First-principles data

Task: estimate the DFT-LDA result for an oxygen-for-nitrogen substitution (site 2 of 4) in GeSi2N4 [No. 11] (1 out of 16).
Answer: computed widest gap near the Fermi level 1.939 eV and computed gap between filled and empty levels 0.211 eV

Task: estimate the PET-OMAD-S (machine-learned potential) result for ordered Sc0.5In0.5N(010) surface [No. 65] (18.3 Å thick).
Answer: surface energy 1.08 J/m²

Task: estimate the vdW-DF-cx result for B3NP2(100) surface [No. 44] (7.5 Å thick).
Answer: computed band gap 0.90 eV

Q: What does r2SCAN meta-GGA give for FeCo(100) surface [No. 65] (8.5 Å thick) (remark: doubtful: it includes the strain energy of another functional's geometry)?
A: The surface energy is 2.76 J/m².

Task: estimate the DFT (PBE) result for an aluminum-for-silicon substitution in GeSi2O6 [No. 5] (1 out of 8).
Answer: lattice constant a 8.860 Å, lattice constant b 5.062 Å, lattice constant c 5.595 Å, mean distance from the doped site to its 4 nearest neighbours 1.749 Å and change in volume per atom 2.110 %

Task: estimate the DFT (PBEsol) result for a phosphorus-for-selenium substitution in WSSe [No. 164] (doped with 25% phosphorus).
Answer: computed gap between filled and empty levels 0.000 eV

Q: What does DFT (PBE) give for a neutral selenium vacancy in MnSc2Se4 [No. 227] (28 atoms/cell) (remark: doubtful: the moment doesn't fit the electron count, so bands are partly filled on this k-mesh)?
A: The net spin moment of the cell is 18.12 μB and the largest spin moment on one atom is 4.201 μB.

Q: What does HSE06@PBE give for a 2D form of BiSbSe2Te [No. 10] (number of layers: 1)?
A: The computed smallest direct gap is 1.682 eV.
Experimentally, bulk BiSbSe2Te (alloy, R-3m) has a band gap of 0.26 eV (5 K, onset of infrared transmittance).